Computed values

In2LaI5 in P21/m / r2SCAN+rVV10 / electron effective mass: 5.29 m₀
PaLuO4 in R-3m / r2SCAN / ε_∞ (r2SCAN): 4.97
LaRh4Si6 in P-6m2 / r2SCAN / enthalpy of formation: -0.71 eV per atom
ThNaH4 in P4/mmm / r2SCAN / room-temperature resistivity: 30.3 μΩ·cm
Ca3MgPd2Cd4 in P4/mbm / PBEsol / computed E_g: 0.00 eV
CaSiN2 in I-42d / r2SCAN+rVV10 / net magnetization: 0.00 μ_B/atom
half-Heusler LiCdP in F-43m / PBEsol / net magnetization: 0.00 μ_B/atom
defect chalcopyrite mercury indium selenide / r2SCAN / minimum direct band gap in r2SCAN (starting point of the model): 1.05 eV [measured: band gap 1.58 eV (experimental column of Table 2)]
rubidium auride in Pm-3m / r2SCAN / crystallographic density D_x: 6.82 g/cm3 / E_coh: 2.39 eV per atom [measured: density 6.78 g/cm³ (CsCl type)]
KAg2VO4 in I-42m / r2SCAN / V/N: 15.2 A^3/atom
TaScS4 in P2/m / r2SCAN / computed lowest direct bandgap: 0.49 eV
Pt3SrSi2 in P6/mmm / r2SCAN / enthalpy of formation: -0.89 eV per atom
cubic strontium molybdate(IV) in Pm-3m, bands: r2scan, kelvin: 600 / r2SCAN+DMFT on the frontier bands at 600 K, paramagnetic / paramagnetic DMFT energy gap in a low-energy model of the frontier bands: 0.0 eV / paramagnetic-state persistent on-site moment (one Cartesian component) from dynamical mean-field theory on the frontier bands: 0.6 Bohr magnetons / instantaneous local magnetic moment along one axis from DMFT on the frontier bands: 1.49 Bohr magnetons
half-Heusler titanium cobalt antimonide in F-43m / r2SCAN / enthalpy of formation: -0.66 eV per atom
SnIn4 in P3m1 / PBEsol / enthalpy of formation: 0.01 eV per atom
SnZnRb2S4 in I-4 / r2SCAN / shear modulus: 11.9 GPa / Young modulus: 31.3 GPa
NbKS2 in P63/mmc / r2SCAN+rVV10 / largest Brillouin scattering figure of merit n⁷p²/ρv: 1175.5 10⁻⁹ m² s/kg / pressure derivative of the average refractive index (dn/dP): -9.81 10⁻³ per GPa / highest photoelastic stress coefficient: 23.47 per TPa / maximum acousto-optical figure of merit n⁶p²/(ρv³) for longitudinal sound waves: 32.7 10⁻¹⁵ s³/kg
NaGe2N3 in Cmc21 / an independent-particle absorption spectrum (r2SCAN, shifted to HSE06's gap) / independent-particle electronic dielectric constant: 4.34 / Abbe's number: 29.5 / variation of the optical absorption onset with polarisation: 0.42 eV / computed absorption onset offset E_onset − E_g: 0.19 eV
gallium niobate in C2/m / r2SCAN / crystallographic density D_x: 5.04 g/cm3 / E_compound − E_competing phases: -11 meV atom⁻¹ / E_coh: 6.00 eV per atom
NbLiK2O4 in P21 / the Bethe-Salpeter equation (on r2SCAN's bands) / Bethe-Salpeter binding energy E_b of the first singlet exciton: 2.056 eV / energy separation from S_1 to the first bright excitonic state: 279 meV / offset above S_1 of the lowest singlet exciton that is not optically dark: 88 meV / total oscillator strength of the lowest bright exciton: 0.12 per nm³ / oscillator strength f of the lowest-energy bright exciton, maximized over light polarization: 0.3 per nm³ / E(S_1) − E(T_1): 350.5 meV
Na4BN5 in P2/m / r2SCAN / low-frequency dielectric constant: 7.1
MoLiO3 in R3c / r2SCAN / crystallographic density D_x: 4.90 g/cm3 / E_compound − E_competing phases: 68 meV atom⁻¹ / E_coh: 5.34 eV per atom / DOS at the Fermi level: 0.29 per eV per atom
lithium fluoride in P42/mnm / r2SCAN+rVV10 / lowest zone-center optical phonon frequency: 71 cm⁻¹ / ω_max(Γ) with LO–TO splitting: 724 cm⁻¹
TiAl3-type Pd3Ta / r2SCAN, for the best-conducting or the mean polarisation / photon energy at which the imaginary part of the interband dielectric function reaches 1 (highest-conductivity polarization or polarization average): 0.49 eV